Computed values

Compound  Symmetry  System  Functional  Remark  Result  measured
SnPbSe2  R-3m  -  DFT (r2SCAN)  -  ΔE_f -0.54 eV per atom  -
SnZnSe2  R-3m  -  PET-OMat-S (machine-learned potential)  without LO-TO splitting  highest Γ-point phonon frequency 150 1/cm  -
Sc4Mn3Ga16  P4/mmm  -  DFT-PBE  -  average volume per atom 17.0 Å3/atom  -
AuI  P42/ncm  +1.5% biaxial strain in the (001) plane  SCAN  -  theoretical lowest direct bandgap 1.925 eV  -
VMoI6  P-31m  -  RPBE  -  density of states within about 0.2 eV of the Fermi energy 0.553 states/eV per atom; spin polarization around the Fermi energy 65.07 %; largest atomic spin magnetic moment 1.836 Bohr magnetons  -
Mg3Zn2CdS3Se3  P31m  -  DFT (r2SCAN)  -  ΔE_f -1.23 eV per atom  -
MgCdS2  P3m1  uniaxially strained by +1% along [1-100], zero transverse strain  HSE06@PBE  -  theoretical lowest direct bandgap 2.789 eV  -
WSTe  P-3m1  -2.25% biaxial strain in the (0001) plane, other dimensions held  PBE0  -  theoretical E_g 1.30 eV  -
trirutile ZnTa2O6  -  -  DFT-PBEsol  -  harmonic average of the effective mass of holes over crystal directions 1.807 m_0  -
Ga6PAs5  P3m1  -  DFT-PBE  -  theoretical lowest direct bandgap 0.327 eV  -
B2 InY  Pm-3m  -  rSCAN  -  average volume per atom 26.4 Å3/atom  volume 27.65 Å³/atom (diffraction)
LaCo5  Cccm  uniaxially strained by -3.6% along [010], zero transverse strain  DFT (LDA)  -  avg. NN distance r_NN 2.392 angstrom; shortest center-to-vertex distance in the La coordination polyhedron 2.623 angstrom; distance from La to its farthest first-shell neighbor 3.121 angstrom  -
Fe3Co2Mn  P4/mmm  -  DFT-PBEsol  doubtful  spin polarization around the Fermi energy 13.10 %  -
BaSrZrTiO6  Pmmm  -  DFT-PBEsol  -  theoretical lowest direct bandgap 2.378 eV  -
PbCdSe2  R-3m  -  TPSS  doubtful: it includes the strain energy of another functional's geometry  ΔE_f -0.56 eV per atom  -
delta-HfN  -  -  DFT (LDA)  -  elastic stiffness constant C44 128.2 GPa; VRH Poisson's ratio 0.259; polycrystalline P-wave velocity 6.176 km/s; polycrystalline shear wave velocity 3.521 km/s; elastic-constant Debye temperature T_D 521.5 K  C44 150 GPa (295 K, neutron scattering), Poisson's ratio 0.25 (cubic), Debye temperature 291 K (NaCl type, 298 K, diffraction, X-ray Debye-Waller factors)